At the PBEsol level, a substitutional Ge impurity at the P site (site 2 of 2) in ordered Ta0.5Nb0.5P (Pc, #7) (1 of 16 replaced) (remark: doubtful) shows a calculated HOMO-LUMO energy gap ΔEHL of 0.000 eV.
According to PBEsol, the GaPd2Sb (1 0 0) surface (Pmn21, #31) (t_film = 7.5 Å) has a density of states N(E) averaged over approximately EF ± 0.2 eV of 0.428 states/eV per atom.
Experimentally, HGaO2 (Pnma) has a formation enthalpy of -705.1 kJ/mol (powder, from solubility measurements and heat-capacity entropy). At the PBE level, tsumgallite (HGaO2) (remark: doubtful: it includes the strain energy of another functional's geometry) shows an enthalpy of formation of -1.52 eV per atom.
According to r²SCAN, the NiPdGeSi (1 0 0) surface (Pmn21, #31) (t_film = 10.0 Å) (remark: doubtful) has a density of states N(E) averaged over approximately EF ± 0.2 eV of 0.342 states/eV per atom.
At the optB88-vdW level, a substitutional Cl impurity at the Se site in MoWSeTe3 (P3m1, #156) (1 of 4 replaced) (remark: doubtful: it includes the strain energy of another functional's geometry) shows a substitution energy E_sub of 0.39 eV.
At the PBE level, a substitutional Zn impurity at the Al site in cobalt aluminide (P4/mmm, #123) ((001)-oriented, in-plane biaxial strain of -0.5%, 1 of 16 sites doped) shows a density of states N(E) averaged over approximately EF ± 0.4 eV of 0.423 states/eV per atom.
Experiment gives NbC (Fm-3m) a mean surface energy of 2.35 J/m². According to LDA, the rock salt niobium(IV) carbide (0 0 1) surface (Fm-3m, #225) (t_film = 4.4 Å) (remark: doubtful: it includes the strain energy of another functional's geometry) has an E_surf of 2.00 J/m2.
According to PBEsol+U, the titanium orthosilicate (1 0 0) surface (Cmmm, #65) (t_film = 9.4 Å) (remark: doubtful: it includes the strain energy of another functional's geometry) has an E_surf of 1.00 J/m2.
According to r²SCAN, the CoRh (1 0 0) surface (Pmmn, #59) (t_film = 5.2 Å) (remark: doubtful) has a workfunction of 4.54 eV.
According to PET-OMat-S+D3(BJ) (machine-learned potential), a sheet of HfSn2S5Se (Cm) (2 layers) has a cleaving energy of 0.35 J/m2.
According to PBEsol, Li4Cd2SiGeO8 (Pm) (remark: doubtful) has a harmonic mean of the directional hole effective masses of 2.040 mₑ.
According to PBE, the Bi2AuAgSr2 (11-20) surface (P-6m2, #187) (t_film = 7.4 Å) (remark: doubtful) has a workfunction of 3.89 eV.
As measured, Si0.5Ge0.5 (alloy, amorphous) has an optical gap of 1.43 eV (film, hydrogenated a-Si,Ge:H, about 50 at.% Ge, magnetron sputtered, Tauc plot). According to LAK, a substitutional Sn impurity at the Ge site (site 2 of 6) in ordered Si0.5Ge0.5 (P3m1, #156) (1 of 18 replaced) has a calculated width of the largest electronic gap close to EF of 0.884 eV and a calculated HOMO-LUMO energy gap ΔEHL of 0.884 eV.
In the lab, Bi (phase not stated) shows a mean surface energy of 0.5 J/m² (513 K). According to MACE-MPA-0 (machine-learned potential), the rhombohedral bismuth (11-20) surface (R-3m, #166) (t_film = 11.5 Å) has an E_surf of 0.32 J/m2.
At the BLYP level, TaTiSi4 (Amm2, #38) shows a density of states N(E) averaged over approximately EF ± 0.2 eV of 0.445 states/eV per atom.
According to PBE, PbCdO2 (P21/m, #11) has a calculated minimum direct energy gap of 0.965 eV.
At the PBE+D3 level, a two-dimensional (2D) nanosheet of ZnSnSe2 (R3m, #160) (1-layer) (remark: doubtful) shows an E_vac − E_CBM of 4.93 eV.
According to PBE, the (10-10) surface of GaVC2 (P63mc) (11.4 Å film) has a calculated VBM–CBM gap of 0.21 eV.
At the AM05 level, Sn2TiS6 (C2/m, #12) shows a calculated VBM–CBM gap of 0.22 eV.
According to LDA, the (100) surface of Sc2AlN3 (Cmc21) (16.0 Å film) has an E_vac − E_CBM of 2.14 eV.
At the PBEsol level, the (001) surface of Co2Ni3 (Immm) (18.4 Å film) shows a density of states N(E) averaged over approximately EF ± 0.2 eV of 1.238 states/eV per atom, a spin polarization around the Fermi energy of -74.09 % and a highest spin moment of any atom of 1.863 μB.
Experimentally, NaCl (Fm-3m) has a surface energy of 0.3 J/m² (single crystal). At the r2SCAN+D3(BJ) level, the table salt (1 1 0) surface (t_film = 7.9 Å) (remark: doubtful: it includes the strain energy of another functional's geometry) shows an E_surf of 0.49 J/m2.
At the HSEsol level, the ordered HgSe0.5Te0.5 (11-20) surface (R3m, #160) (t_film = 11.2 Å) shows an E_vac − E_CBM of 4.65 eV.
According to r2SCAN+D3(BJ), SnHf3Se8 (P-3m1, #164) has a density of states N(E) averaged over approximately EF ± 0.4 eV of 0.117 states/eV per atom.
According to PBEsol, neutral Li on the In site in InLi (Pm-3m, #221) (32-atom supercell, In-rich conditions) (remark: doubtful: it includes the strain energy of another functional's geometry) has an E_f of 0.77 eV.
At the LDA level, a neutral missing In atom (next to 1 In and 3 Se) in GaIn3Se2S2 (P3m1, #156) (cell size N_atoms = 32) (remark: doubtful) shows a total spin magnetic moment of the cell of 0.000 μB and a highest spin moment of any atom of 0.000 μB.
Experiment gives ZnSe (F-43m) a band gap of 2.7 eV (p-type). At the HSE06 level, the zinc(II) selenide (1 1 0) surface (t_film = 9.8 Å) shows a calculated VBM–CBM gap of 3.06 eV.
According to PBEsol, the LaLu (11-20) surface (P-6m2, #187) (t_film = 5.3 Å) has a workfunction of 2.91 eV.
According to PBEsol, the ordered Ge0.5Si0.5O2 (1 1 0) surface (I41md, #109) (t_film = 6.5 Å) has an E_vac − E_CBM of 5.51 eV.
At the PBE level, a neutral missing Mo atom (site 1 of 2) in MoTaN2 (P3m1, #156) (supercell size: 32 atoms, reference: pure elements) shows an E_f of 1.73 eV.
According to MACE-MPA-0 (machine-learned potential), ordered Hf0.25Zr0.75O2 (Immm, #71) has a V/N of 13.2 A^3/atom.
When Sr2CN2Cl2 (C2/m) is measured, a = 9.623, b = 4.251, c = 7.25 Å (single crystal, single-crystal structure determination, on the paper's own axes). At the PBEsol level, Sr2CN2Cl2 (C2/m, #12) shows a lattice parameter along the a axis of 9.606 Å, a lattice constant b of 4.231 Å, a lattice parameter c of 7.190 Å, a volumetric mass density of 3.286 g cm⁻³, a mean distance to the closest neighbouring atom of 2.122 Å and an interaxial angle β in the conventional cell of 98.22 deg.